{"formula": "Rb5AuO2Te", "sg": "P4/mmm", "xc": "r²SCAN", "remark": "without LO-TO splitting", "highest Γ-point phonon frequency [1/cm]": 585}
{"formula": "Ir2CoNi", "sg": "C2/m", "case": "+1.5% strain along the [100] axis, no transverse cell relaxation", "xc": "GGA-PBEsol", "remark": "without LO-TO splitting", "highest Γ-point phonon frequency [1/cm]": 251}
{"formula": "indium monoxide", "sg": "Immm", "xc": "GGA-PBEsol", "remark": "without LO-TO splitting", "highest Γ-point phonon frequency [1/cm]": 515}
{"formula": "BiInSe2", "sg": "R3m", "xc": "GGA-PBEsol", "remark": "without LO-TO splitting", "highest Γ-point phonon frequency [1/cm]": 141}
{"formula": "KInS2", "sg": "R-3m", "xc": "PET-OMAD-S (machine-learned potential)", "remark": "without LO-TO splitting", "highest Γ-point phonon frequency [1/cm]": 280}
{"formula": "HfRuCu4", "sg": "F-43m", "xc": "GGA-PBEsol", "remark": "without LO-TO splitting", "highest Γ-point phonon frequency [1/cm]": 372}
{"formula": "Cs3RbAs4H4", "sg": "P1", "case": "at a pressure of 3 GPa", "xc": "r²SCAN", "remark": "without LO-TO splitting", "highest Γ-point phonon frequency [1/cm]": 2041}
{"formula": "hexagonal yttrium oxide", "sg": "P-3m1", "case": "[1-100] axis strained uniaxially by +1.5%", "xc": "GGA-PBEsol", "remark": "without LO-TO splitting", "highest Γ-point phonon frequency [1/cm]": 507, "experiment": "unstrained Y2O3 (Ia-3): highest zone-centre phonon = 592 cm⁻¹ (powder, Raman)"}
{"formula": "scandium niobate", "sg": "P21/c", "xc": "r2SCAN+D3(BJ)-ATM", "remark": "without LO-TO splitting", "highest Γ-point phonon frequency [1/cm]": 840}
{"formula": "Cu2ZnSnS4", "sg": "I-4", "xc": "DFT-LDA", "remark": "without LO-TO splitting", "highest Γ-point phonon frequency [1/cm]": 352, "experiment": "highest zone-centre phonon = 352 cm⁻¹ (single crystal, polarised Raman scattering)"}
{"formula": "ZnPbF6", "sg": "R-3", "xc": "GGA-PBEsol", "remark": "without LO-TO splitting", "highest Γ-point phonon frequency [1/cm]": 522}
{"formula": "aluminum monotelluride", "sg": "Fm-3m", "case": "[001] axis strained uniaxially by +1.5%", "xc": "vdW-DF-C09", "remark": "without LO-TO splitting", "highest Γ-point phonon frequency [1/cm]": 149}